Within vdW-DF-cx, a sheet of CaTlI3 (P21/m) (1 layer) (remark: doubtful) is found to have a conduction-band effective mass of 1.05 m₀.

Within r²SCAN, a neutral Va_{Sc} center in YScInAl (P4mm) (32-atom cell) is found to have a DOS near EF (about ±0.4 eV) of 0.556 states/eV per atom.

Within r²SCAN, a neutral Ca_{Sn} center in Ca3Al4Sn2 (P31m) (54-atom cell, from the pure elements) is found to have an E_f of 2.6 eV.

Within r²SCAN, Ni3Sn4 (P-1) is found to have a V/N of 18 Å^3/atom. Measurements on Ni3Sn4 (C2/m) find a volume of 17.86 Å³/atom (diffraction).

Within PBEsol+D3, the (010) surface of β-sodium gallate (7.2 Å film) is found to have an IP of 5.7 eV.

The (010) surface of Mg6InBi5 (P-1) (13.1 Å film) was studied in r²SCAN, where its IP equals 4.1 eV.

The (001) surface of PbTe2 (Pnnm) (4.7 Å film) was studied in HSE, where its IP equals 5.0 eV.

Within r²SCAN, a neutral Th_{In} center in Th2Pd2In (P4/mbm) (30-atom cell, from the pure elements) is found to have an E_f of 1.8 eV.